Simulation summary

According to rVV10, PbGeSe₂ in No. 99 has a V/N of 27.6 A^3/atom. At the DFT (PBEsol) level, B2 RhTi shows a V/N of 14.6 A^3/atom. Experimentally, RhTi (P4/mmm) has a volume of 14.95 Å³/atom (diffraction).